C₁₁H₁₈N₄O₅SZn (space group P1̄, triclinic) | r2SCAN+rVV10 | volume 9.0 Å³ per atom
SrNiGa₃ (space group I4mm, tetragonal) | r2SCAN | volume 19.1 Å³ per atom
PtCuZn₂ (space group P4/mmm, tetragonal) | r2SCAN | volume 13.4 Å³ per atom
TaCo₂B (space group P2₁/c, monoclinic) | r2SCAN | volume 10.7 Å³ per atom
Pt₂Cu (space group Pnma, orthorhombic) | r2SCAN | volume 14.2 Å³ per atom
FeTc₂F₈ (space group P1̄, triclinic) | r2SCAN+U | volume 13.6 Å³ per atom
Li2Zr(PO4)2 (space group P-3) | r2SCAN | volume 12.0 Å³ per atom
BaSr₂LaIr (space group P4/mmm, tetragonal) | r2SCAN | volume 42.4 Å³ per atom
Li₂PmNpO₆ (space group R3̄, rhombohedral) | r2SCAN | volume 13.1 Å³ per atom
B2 TbCd | r2SCAN | volume 26.1 Å³ per atom; vs lab value: volume 26.03 Å³/atom (diffraction)
La₃Ru₂Ga₂ (space group P2₁/m, monoclinic) | r2SCAN | volume 23.5 Å³ per atom
NiCuZn2 (space group Cmmm) | r2SCAN | volume 12.0 Å³ per atom
Sc₄PtGa₁₂ (space group Im3̄m, cubic) | r2SCAN | volume 17.0 Å³ per atom
Ta₂MnNi₉ (space group P4/mmm, tetragonal) | r2SCAN | volume 11.8 Å³ per atom
La2YMgFe (space group P4/mmm) | r2SCAN | volume 29.6 Å³ per atom
ZrPd₈ (space group I4/mmm, tetragonal) | r2SCAN | volume 15.4 Å³ per atom
A15 V3Au (space group Pm-3n) | r2SCAN | volume 14.6 Å³ per atom; vs lab value: V3Au (Pm-3m): volume 15.57 Å³/atom (diffraction)
Tl₂PbPaCl₈ (space group Pmmm, orthorhombic) | r2SCAN+rVV10 | volume 29.3 Å³ per atom
K₄Y₃PuSe₈ (space group R3̄m, rhombohedral) | r2SCAN+rVV10 | volume 28.9 Å³ per atom
Sc₅IrPt₄ (space group P4/mmm, tetragonal) | r2SCAN | volume 17.5 Å³ per atom
C8H18BBr2NO2 (space group P-1) | r2SCAN+rVV10 | volume 9.6 Å³ per atom
CuGa2AsTe2 (space group I-4m2) | r2SCAN+rVV10 | volume 25.4 Å³ per atom
Ba3LuRuIrO9 (space group P63mc) | r2SCAN | volume 14.3 Å³ per atom
CuZnP (space group P3m1, trigonal) | r2SCAN | volume 15.5 Å³ per atom